Mn3B4 [Immm, orthorhombic]
functional: DFT (PBEsol)
atomic volume: 7.7 Å³/atom
experiment: volume = 8.24 Å³/atom (diffraction)

H6VO3F3 [R3m, rhombohedral]
functional: LDA+U
average electron effective mass: 7.78 m_0

C46H26Br6N8O12 [P-1, triclinic]
functional: rVV10
longest N–neighbour distance in the first coordination sphere: 1.355 Å

Ag2ZnF4 [I4/mmm]
functional: r2SCAN meta-GGA
atomic volume: 13.7 Å³/atom

Ca2SnTe3 [P-3m1, trigonal]
functional: r2SCAN meta-GGA
hole conductivity effective mass (directional harmonic mean): 0.344 m_0
modulus of rigidity (Hill average): 25.67 GPa
polycrystalline Young's modulus (Hill): 63.70 GPa
elastic stiffness c11: 71.92 GPa
elastic stiffness c12: 20.34 GPa

Pd4Cu3Ga [Cmmm, orthorhombic], Cmmm order with 42% unlike pairs
functional: PET-MAD-S 1.6 (machine-learned potential)
modulus of rigidity (Hill average): 37.44 GPa
polycrystalline Young's modulus (Hill): 103.0 GPa
highest Γ-point phonon frequency of the simulation cell: 229.1 1/cm
energy relative to the I4/mmm ordering: 4.361 meV atom⁻¹
Poisson's ratio ν_H in the Hill approximation: 0.376
aggregate compressional wave velocity V_P: 4.213 km s⁻¹

YGeTaO6 [P312, trigonal], -2% biaxial strain in the (0001) plane
functional: DFT (PBEsol)
remark: doubtful
hole conductivity effective mass (directional harmonic mean): 2.084 m_0

La2Si2O7 (lanthanum disilicate) [Fd-3m, cubic]
functional: MACE-MPA-0 (machine-learned potential)
modulus of rigidity (Hill average): 98.21 GPa
polycrystalline Young's modulus (Hill): 252.5 GPa
elastic stiffness c11: 320.2 GPa
elastic stiffness c12: 134.0 GPa
elastic stiffness c44: 101.8 GPa
Poisson's ratio ν_H in the Hill approximation: 0.285

C6H5BrN2 [P-1, triclinic], at 1 GPa
functional: HSE06+D3
atomic volume: 11.6 Å³/atom

Zn3CuO [Pm-3m, cubic]
functional: DFT (PBEsol)
average DOS within approximately ±0.2 eV of the Fermi level: 0.265 states/eV per atom
modulus of rigidity (Hill average): 19.43 GPa
polycrystalline Young's modulus (Hill): 54.91 GPa
elastic stiffness c11: 129.0 GPa
elastic stiffness c12: 93.91 GPa
elastic stiffness c44: 20.80 GPa

ZnGe2O5 [C2/c, monoclinic]
functional: DFT (PBEsol)
atomic volume: 11.5 Å³/atom

1T-platinum(IV) sulfide, +3.38% shear strain between [1-100] and [0001]
functional: HSE06+D3
calculated smallest valence-to-conduction band gap at the same k-point: 1.630 eV
energy difference ΔE with respect to the unstrained lattice: 1.368 meV atom⁻¹
shear component of the stress tensor: 0.685 GPa

Y4SeO2 [R-3m, rhombohedral], +0.5% biaxial strain in the (11-20) plane
functional: DFT (PBEsol)
atomic volume: 19.0 Å³/atom

C3H5N9 [P-1, triclinic], at 1.5 GPa
functional: r2SCAN+D3(BJ)
atomic volume: 8.8 Å³/atom
experiment: C3H5N9 (P-1) at ambient pressure: volume = 9.92 Å³/atom (150 K, diffraction)

Hf3Zr3FeSb2 [P-62m, hexagonal]
functional: r2SCAN meta-GGA
average DOS within approximately ±0.2 eV of the Fermi level: 0.939 states/eV per atom

WTa3Te8 [P-6m2, hexagonal], at 4 GPa
functional: r2SCAN+rVV10
volume strain ε_V: -8.446 %